Calculated properties

tetragonal intermetallic NiPtCu₈ in P4/m, #83, (001) in-plane biaxial strain of +0.8% by DFT-r2SCAN (remark: without LO-TO splitting) -> highest zone-center phonon 250 cm⁻¹
monoclinic MgCdHgZnSe₄ in Pm, #6 by HLE16 -> electron effective mass 0.19 electron masses
CaYIrRh3 in R3m, +2.4% shear strain between [0001] and [1-100] by DFT-PBEsol -> lowest optical phonon at the zone centre (negative if imaginary) 84.66 cm⁻¹
rhombohedral indium copper selenide (InCuSe₂) in R3̄m, #166, at the lattice parameters of YCuSe₂ by DFT-r2SCAN (remark: without LO-TO splitting) -> highest zone-center phonon 280 cm⁻¹; vs observed: unstrained InCuSe2 (I-42d): highest zone-centre phonon 212 cm⁻¹ (unpolarised far-infrared reflectivity)
Sc6AsPS4 in C2/m by DFT-r2SCAN -> density 3.798 g/cm³, mean distance to the nearest neighbour 2.617 Å, lattice constant a 19.35 Å, lattice constant b 3.732 Å, lattice constant c 6.470 Å, β of the conventional cell 109.5 °
trigonal GaAl₂NP₂ in P3m1, #156 by DFT-HSE06 -> formation energy -0.5 eV per atom
monoclinic yttrium copper telluride (YCuTe₂) in P2/m, #10 by PET-OMat-S (machine-learned potential) -> mean lattice thermal conductivity at 300 K 1.534 W/(m K), mean lattice thermal conductivity at 300 K with a single isotope of each element 1.538 W/(m K)
SrC2 in C2/m by DFT-r2SCAN -> volume 19 Å³ per atom; vs observed: SrC2 (I4/mmm): volume 19.09 Å³/atom (diffraction)
SiC in Cmmm, -0.8% biaxial strain in the (001) plane by PET-OMat-S+D3(BJ) (machine-learned potential) -> energy relative to the unstrained cell 1.555 meV/atom, mean in-plane stress, positive in tension -2.226 GPa
ZrMnAu4 in C2/m by DFT-r2SCAN (remark: without LO-TO splitting) -> highest zone-center phonon 198 cm⁻¹
chalcopyrite AgTlSe₂ by DFT-HSE06 -> formation energy -0.3 eV per atom
MgZn3STe3 in Pmm2 by DFT-r2SCAN -> static dielectric constant 10
Bi2H2ClI3 in P3m1 by rVV10 -> electron effective mass 0.33 electron masses
SrLaZn2Sb2 in P-3m1 by DFT-r2SCAN -> calculated band gap 0.0 eV
triclinic zirconium gold fluoride (ZrAuF₆) in P1̄, #2 by MS-B86bl -> density of states within about 0.2 eV of the Fermi level 0.546 states/eV per atom
CsCl-type TiRe by r²SCAN+SOC -> formation energy -0.4 eV per atom
orthorhombic gallium aluminum phosphide (GaAl₂P₃) in C222, #21 by DFT (LDA) -> calculated smallest direct gap 1.485 eV
BaCaSn2O6 in Imm2 by DFT-r2SCAN (remark: doubtful) -> hole mass (harmonic mean over directions) 2.084 m_e
rhombohedral ordered Rb₀.₅K₀.₅H in R3m, #160 by SevenNet-0 (machine-learned potential) -> shear modulus (Hill average) 7.50 GPa, Young's modulus (Hill average) 19.14 GPa, elastic constant C11 26.93 GPa, elastic constant C12 10.10 GPa, elastic constant C13 5.94 GPa, elastic constant C33 30.28 GPa
orthorhombic intermetallic YRuCu in Imma, #74, (001) in-plane biaxial strain of +1% by DFT-PBEsol -> volume 17 Å³ per atom
MgAl2O4 spinel in Fd-3m, -3% biaxial strain in the (110) plane by DFT-HSE06 -> calculated smallest direct gap 7.369 eV
monoclinic cobalt lead iodide (CoPb₂I₆) in C2/m, #12 by HISS -> magnetic moment 0.3 μB per atom
tetragonal AgScGeO₄ in I4̄, #82 by MACE-MPA-0 (machine-learned potential) (remark: without LO-TO splitting) -> highest zone-center phonon 763 cm⁻¹
rhombohedral ordered Rb₂Se₀.₅Te₀.₅ in R3̄m, #166 by PET-OMat-S (machine-learned potential) (remark: without LO-TO splitting) -> highest zone-center phonon 96 cm⁻¹